Simulation summary

[vdW-DF-C09] Sc4GeS3(100) slab [I4/mmm, no. 139], slab thickness = 13.1 Å: WF = 3.24 eV
[BEEF-vdW] CoPt2Ni2 [R3m]: magnetic moment per atom = 0.73 μB per atom
[PET-OMat-S (machine-learned potential)] PdAu2Sn3 [R-3c, no. 167], point defect Ag_Pd, substituted fraction x = 1/4: substitutional energy = 0.88 eV
[PET-OMat-S (machine-learned potential)] Fe5Sb4 [I4/m]: E_f = 0.04 eV per atom
[r²SCAN+D3(BJ)] VNi2Te3 [P21/m, no. 11], 2D sheet, 2L: WF = 4.69 eV
[LAK] KTlO2 [R-3m], (11-20) surface, 5.2 Å film (remark: doubtful: it includes the strain energy of another functional's geometry): surface energy γ = 0.66 J/m2
[mBEEF] Ta4WTe10 [Cm, no. 8], neutral point defect V_Ta (site 4 of 4), 45-atom host supercell: electronic DOS in a window of about ±0.4 eV centered on the Fermi energy = 0.610 states/eV per atom
[PBEsol+DMFT] rutile tin dioxide, point defect Ni_Sn, substituted fraction x = 1/8: largest persistent d-electron local moment in the paramagnet = 0.067 μ_B, largest unscreened (instantaneous) d-shell local moment = 1.192 μ_B
[PBEsol] Cd2OS(010) slab [Cm, no. 8], slab thickness = 5.8 Å: electron affinity (EA) = 4.51 eV
[WC] Pb2SnSe3 [C2/m, no. 12] (remark: doubtful: it includes the strain energy of another functional's geometry): E_f = -0.57 eV per atom
[HSE06] ordered Sc0.5Al0.5N(001) slab [P4/nmm, no. 129], slab thickness = 8.4 Å: surface energy γ = 0.99 J/m2
[HSE06] Ta12Sn3Au [Fm-3, no. 202]: E_f = -0.09 eV per atom
[MS0] BaCaGa6SiGe [Amm2, no. 38] (remark: doubtful: it includes the strain energy of another functional's geometry): enthalpy of mixing ΔH_mix from the Amm2 end members Ba2Ga6SiGe and Ca2Ga6SiGe = 7.313 meV per atom
[SCAN+rVV10] Ta6RhPt5 [Immm], (001) surface, 5.9 Å film (remark: doubtful: it includes the strain energy of another functional's geometry): surface energy γ = 3.05 J/m2
[LDA] Pb2FeNbO6 [Fm-3m]: magnetic moment per atom = 0.45 μB per atom
[HSE06] RbAgAu2Se2 [C2/m, no. 12]: mean nearest-neighbour (NN) distance of silver for a coordination number of 2 = 2.540 Å, mean nearest-neighbour (NN) distance of gold for a coordination number of 2 = 2.446 Å
[LDA] La8Al2Ge [C2/m, no. 12]: electronic DOS in a window of about ±0.4 eV centered on the Fermi energy = 1.081 states/eV per atom
[vdW-DF-cx] A15 Nb3Au: electronic DOS in a window of about ±0.4 eV centered on the Fermi energy = 1.184 states/eV per atom
[HSE12s] Ba2MgAs2 [Cmc21, no. 36]: computed band-gap energy = 1.44 eV
[PET-OMat-S (machine-learned potential)] Co2Ni3Cu2 [Cm, no. 8]: Hill-averaged shear modulus GH = 79.44 GPa, VRH Young's modulus = 208.1 GPa, frequency of the highest optical mode at Γ in the computed cell = 271.1 1/cm, enthalpy of mixing ΔH_mix from the C2/m end members Co5Cu2 and Ni5Cu2 = -4.893 meV per atom, Poisson's ratio (Voigt–Reuss–Hill average) = 0.310, aggregate compressional wave velocity VP = 5.651 km/s
[r2SCAN] CdZn2O3(100) slab [I-4m2, no. 119], slab thickness = 8.3 Å: VBM depth below vacuum = 5.77 eV
[r²SCAN+SOC] CuGeAsTe [R3m, no. 160], point defect C_As, substituted fraction x = 1/7: electronic DOS in a window of about ±0.4 eV centered on the Fermi energy = 0.279 states/eV per atom
[HSE06] LaYCo2(010) slab [Amm2, no. 38], slab thickness = 6.0 Å: electronic DOS in a window of about ±0.2 eV centered on the Fermi energy = 0.552 states/eV per atom
[HSE06] ordered Ga0.5Al0.5Sb [Pca21, no. 29]: computed energy gap between occupied and unoccupied states = 0.156 eV
[MACE-MPA-0+D3(BJ) (machine-learned potential)] HfSeHBr [R3m, no. 160]: B0 = 52 GPa
[HLE17] CaMgSbI, point defect Ag_Ca in a sheet, substituted fraction x = 1/8 (remark: doubtful): WF = 7.28 eV
[PBEsol+D3(BJ)] tin diselenide [R-3m, no. 166], 2D sheet, 3L: computed band-gap energy = 0.57 eV [measured: bulk SnSe2 (P-3m1): band gap = 1.21 eV (300 K, piezoreflectance)]
[r2SCAN] Fe3Pd5(110) slab [P4/mmm, no. 123], slab thickness = 7.6 Å: WF = 4.60 eV
[r2SCAN] rock-salt ScSe [Fm-3m], Re substituting for Sc, 1 in 16: electronic DOS in a window of about ±0.4 eV centered on the Fermi energy = 0.559 states/eV per atom
[r2SCAN] HfScGe2Sb2 [Imma, no. 74]: mean nearest-neighbour (NN) distance of scandium for a coordination number of 9 = 2.945 Å
[HSE06] CaPdNi3B [P6/mmm], Al substituting for B, 1 in 6: substitutional energy = 1.28 eV
[r2SCAN] ZrRu2Si2 [I4/mmm, no. 139]: cell length a = 4.078 Å, c lattice constant = 9.329 Å, ρ = 7.482 g/cm^3, average nearest-neighbor distance = 2.492 Å, shortest interatomic contact = 2.340 Å